## Cu1 F8 Na4 Pd1 [No. 2], biaxial ε∥ = +2.4%, (001) plane
r2SCAN+D3(BJ)-ATM results
magnetic moment per atom: 0.1 μ_B/atom

## Re1 S1 Te1 [No. 187], at 8 GPa
DFT-PBEsol results
magnetic moment per atom: 0.0 μ_B/atom

## Al2 B6 Mn1 [No. 166]
DFT-PBE results
magnetic moment per atom: 0.1 μ_B/atom

## CrSb2 (chromium diantimonide) [No. 34], -2.4% [010] uniaxial strain
DFT-PBE results
magnetic moment per atom: 0.0 μ_B/atom
measured: unstrained CrSb2 (I4/mcm): saturation moment per atom = 0.4 μB (saturation moment)

## Ni [Fm-3m]
DFT-PBEsol results
magnetic moment per atom: 0.6 μ_B/atom
measured: saturation moment per atom = 0.604 μB (fcc)

## BiFeO3 (BFO) [No. 161], alternating spin-up and spin-down (0001) planes
DFT-PBEsol results
magnetic moment per atom: 0.0 μ_B/atom
measured: BiFeO3 (perovskite): saturation moment per atom = 0.01 μB (in a saturating field, 5 K, weak ferromagnetism of canted antiferromagnet, epitaxial film, SQUID magnetometry)

## Mn1 Sb2 Si1 [No. 156], biaxial ε∥ = -1.5%, (0001) plane
DFT (r2SCAN) results
magnetic moment per atom: 0.9 μ_B/atom

## Co1 Pd1 [No. 187], +2.4% [11-20] uniaxial strain
DFT (LDA) results
magnetic moment per atom: 1.1 μ_B/atom
measured: unstrained Co1 Pd1 (Fm-3m): saturation moment per atom = 1.16 μB (extrapolated to 0 K and infinite field, magnetic induction)

## Br1 Cl1 Ti1 [No. 129]
DFT-PBEsol results
magnetic moment per atom: 0.7 μ_B/atom

## Fe5 Ni2 Pt3 [No. 123]
DFT-PBE results
magnetic moment per atom: 1.6 μ_B/atom

## Cd1 Cl4 Co1 [No. 12], biaxial ε∥ = -1.2%, (100) plane
rev-vdW-DF2 results
magnetic moment per atom: 0.5 μ_B/atom

## Mg4Ni3Ge [R32]
DFT-PBE results
magnetic moment per atom: 0.0 μ_B/atom

## L12 Ni3Mn [Pm-3m]
DFT-PBE results
magnetic moment per atom: 1.1 μ_B/atom
measured: saturation moment per atom = 1.1 μB (Cu3Au type, 0 K, ordered state)

## MnFe3N [Pm-3m], -1% uniaxial strain along [110]
DFT (LDA) results
magnetic moment per atom: 2.0 μ_B/atom

## Cu1 La1 Ni4 [No. 187], +0.5% [0001] uniaxial strain
DFT-PBE results
remark: doubtful
magnetic moment per atom: 0.1 μ_B/atom

## H2CoO2 [P-3m1], +1.6% biaxial strain in the (0001) plane, other dimensions held
rev-vdW-DF2 results
magnetic moment per atom: 0.6 μ_B/atom

## S6 Se1 Sn2 Ta1 Te1 V1 [No. 156], biaxial ε∥ = +0.8%, (0001) plane
DFT (r2SCAN) results
magnetic moment per atom: 0.1 μ_B/atom

## Cr1 Ir1 O6 Sr3 [No. 167]
DFT (r2SCAN) results
magnetic moment per atom: 0.0 μ_B/atom

## Hf1 Mo1 S4, two-dimensional crystal
DFT-PBE results
remark: doubtful
magnetic moment per atom: 0.0 μ_B/atom

## Ca1 Cr1 O6 Sr1 Zr1 [No. 47]
DFT-PBEsol results
magnetic moment per atom: 0.2 μ_B/atom

## Nb3 O8 V1 [No. 65], +1.2% [001] uniaxial strain
DFT (r2SCAN) results
magnetic moment per atom: 0.3 μ_B/atom

## MnFe4Co3 [Pm], -1.5% uniaxial strain along [001], other dimensions held
DFT-PBEsol results
magnetic moment per atom: 2.1 μ_B/atom

## Co7 Ge2 Si2 [No. 156]
DFT (LDA) results
magnetic moment per atom: 0.1 μ_B/atom

## Mo1 S1 Te3 V1 [No. 156]
PBE+D3(BJ) results
magnetic moment per atom: 0.1 μ_B/atom

## Ga1 Ni2 Ru1 [No. 225]
DFT-PBE results
magnetic moment per atom: 0.3 μ_B/atom

## C3 Cr2 Nb2 [No. 139]
DFT (r2SCAN) results
magnetic moment per atom: 0.5 μ_B/atom

## As2 Fe1 Mn1 O6 [No. 146], constrained to the MnSb2FeO6 lattice
DFT-PBE results
magnetic moment per atom: 0.1 μ_B/atom

## ilmenite-type manganese metastannate, biaxial ε∥ = -2.25%, (0001) plane
DFT-PBEsol results
magnetic moment per atom: 0.0 μ_B/atom

## Ca1 Cr1 Mn1 O4 [No. 31]
DFT (r2SCAN) results
magnetic moment per atom: 0.0 μ_B/atom

## Cd1 Co1 O3 [No. 123], at 8 GPa
DFT-PBEsol results
magnetic moment per atom: 0.5 μ_B/atom

## As3 Cr5 Fe1 [No. 44]
DFT-PBE results
magnetic moment per atom: 0.5 μ_B/atom

## V3TiS4Se4 [P-6m2]
DFT-PBE results
magnetic moment per atom: 0.2 μ_B/atom